PBE+D3(BJ) run on ε-InSe (P-6m2), under -2% of biaxial strain in the (0001) plane finished: theoretical largest gap near E_F = 0.686 eV, theoretical gap between the highest occupied and lowest unoccupied levels = 0.686 eV [experimental value: unstrained InSe (P-6m2): band gap = 1.31 eV (4 K, near-band-edge photoluminescence peak)]
rev-vdW-DF2 run on tetragonal FeTe (P4/nmm), sheet, 2 layers finished: workfunction = 4.55 eV [experimental value: FeTe (P4/nmm): work function = 4.43 eV (film, 10 layers, (001) face, UPS)]
PW91 run on Sn2TiHfS8 (#12), neutral S monovacancy (VS) (next to 2 Sn and 1 Ti), 24-atom simulation cell (remark: doubtful) finished: total magnetic moment per cell = 0.282 μ_B, maximum local spin moment = 0.095 μ_B
PBEsol+D3(BJ) run on SnSiC2 (#156), neutral Sn monovacancy (VSn) (site 2 of 3), 36-atom simulation cell (remark: doubtful: the moment doesn't fit the electron count, so bands are partly filled on this k-mesh) finished: theoretical largest gap near E_F = 0.518 eV, theoretical gap between the highest occupied and lowest unoccupied levels = 0.000 eV
PBEsol+SOC run on WGeSi (Cmcm), (001) surface, 11.5 Å film finished: density of states N(E) averaged over approximately E_F ± 0.2 eV = 0.596 states/eV per atom
hybrid DFT (HSE06) run on rock-salt SnTe (001) (#225), 6.3-Å-thick slab finished: electron affinity = 3.23 eV [experimental value: SnTe (cubic, Fm-3m): electron affinity = 4.5 eV (298 K)]
DFT (LDA) run on WHfSe4 (Cm), sheet, 2 layers finished: density of states N(E) averaged over approximately E_F ± 0.2 eV = 0.519 states/eV per atom
DFT-PBEsol run on sphalerite ZnTe (110), 6.4-Å-thick slab finished: IP = 5.19 eV [experimental value: ionisation energy = 5.76 eV ((110) face)]
DFT-PBEsol run on MnS2 (001) (#205), 5.4-Å-thick slab (remark: doubtful) finished: density of states N(E) averaged over approximately E_F ± 0.2 eV = 0.242 states/eV per atom, spin polarization near the Fermi level = -80.66 %
DFT-PBE run on GeSiCSn (11-20) (#156), 7.5-Å-thick slab finished: γ_surf = 0.76 J/m^2
PET-OMat-S (machine-learned potential) run on Ni7Pt5FeMn3 (#3) finished: shear modulus (VRH average) = 89.98 GPa, Young's modulus (Voigt–Reuss–Hill average) = 229.8 GPa, largest normal-mode wavenumber at the simulation cell's Brillouin-zone center = 268.4 cm^-1, mixing energy relative to Fe4Pt5Ni7 and Mn4Pt5Ni7 in the Cmm2 structure = -3.790 meV/atom
r²SCAN+rVV10 run on PdSeS (P21/c), neutral S vacancy, 24-atom cell, from the pure elements (remark: doubtful: it includes the strain energy of another functional's geometry) finished: E_form = 2.31 eV
DFT-PBEsol run on RbH (#139), neutral H self-interstitial (H_i), biaxially strained by -2% in the (001) plane, cell of 32 atoms finished: maximum local spin moment = 0.034 μ_B
DFT (r2SCAN) run on PdNa2C2 (#164), neutral Na self-interstitial (Na_i), 30-atom simulation cell finished: largest atomic shift in the host crystal = 0.413 Å
DFT (LDA) run on Sn5Ge3Si2 (#8), In incorporated on the Sn sublattice (InSn) (next to 4 Sn), 1-in-15 replacement finished: density of states N(E) averaged over approximately E_F ± 0.4 eV = 0.118 states/eV per atom
DFT (LDA) run on ZrHfC2 (#166) (remark: doubtful) finished: density of states N(E) averaged over approximately E_F ± 0.4 eV = 0.145 states/eV per atom
DFT (r2SCAN) run on GaNi6Si (#123) (remark: doubtful) finished: density of states N(E) averaged over approximately E_F ± 0.4 eV = 0.584 states/eV per atom, spin polarization near the Fermi level = -40.44 %
DFT-PBEsol run on alpha′-FeCo (110), 9.9-Å-thick slab finished: γ_surf = 2.62 J/m^2
DFT-PBE run on Cd3Sc, slab cut parallel to the (0001) plane, thickness ≈ 7 Å, Zn substituted for the outermost Cd finished: mean nearest-neighbor separation = 2.913 Å, thickness d from the bottommost to the topmost atom = 4.761 Å, distance from a substituted site to the nearest host atom in the film = 2.913 Å
Stillinger-Weber (force field) run on Zn5S4Se (#8) finished: lowest optical-branch frequency at the BZ center (negative for an imaginary mode) = 95.52 cm^-1
DFT-PBE run on GeSi2N4 (#9), In incorporated on the Ge sublattice (InGe), 1-in-4 replacement finished: lattice constant a = 6.619 Å, b-axis length = 9.526 Å, length of lattice vector c = 5.769 Å, average distance from the dopant site to its 4 nearest neighbors = 2.074 Å, volumetric strain based on volume per atom = 3.445 %
r²SCAN+SOC run on Al3AgLa (100) (#107), 13.1-Å-thick slab finished: workfunction = 4.00 eV
SevenNet-l3i5 (machine-learned potential) run on ZrTiO4 (C2/m), N substituting for O (site 1 of 4), 1 in 24 finished: ΔE_sub = 4.71 eV
optB86b-vdW run on beta-GaSe (P63/mmc), sheet, 3 layers finished: IP = 5.47 eV [experimental value: GaSe (P-6m2): ionisation energy = 5.4 eV (ultraviolet photoemission in ultrahigh vacuum)]
DFT-PBE run on dhcp Co (P63/mmc), (0001) surface, 9.9 Å film finished: density of states N(E) averaged over approximately E_F ± 0.2 eV = 1.056 states/eV per atom, spin polarization near the Fermi level = -71.99 %, maximum local spin moment = 1.760 μ_B
DFT (r2SCAN) run on MnP-type NiSi (Pnma), (001) surface, 8.5 Å film finished: workfunction = 4.55 eV [experimental value: NiSi (Pnma): work function = 4.84 eV (approximate value)]
vdW-DF-C09 run on MgMnGe (P4/nmm), (100) surface, 3.9 Å film (remark: doubtful: it includes the strain energy of another functional's geometry) finished: γ_surf = 1.65 J/m^2
PET-OMAD-S (machine-learned potential) run on Ag3Na2Cl5 (#12) finished: heat of formation = -0.98 eV per atom
DFT-PBEsol run on antiperovskite TlY3C, Ga incorporated on the Tl sublattice (GaTl), 1-in-8 replacement finished: lattice constant a = 4.855 Å, average distance from the dopant site to its 12 nearest neighbors = 3.412 Å, volumetric strain based on volume per atom = -0.396 %
DFT-PBEsol run on In5AlAs6 (P1), neutral In vacancy (site 2 of 5), 36-atom cell finished: theoretical gap between the highest occupied and lowest unoccupied levels = 0.000 eV
DFT (LDA) run on Cu4OS (110) (#215), 6.4-Å-thick slab finished: IP = 5.55 eV
MACE-MPA-0 (machine-learned potential) run on rock-salt SnAs (Fm-3m) finished: V/N = 23.9 Å³/atom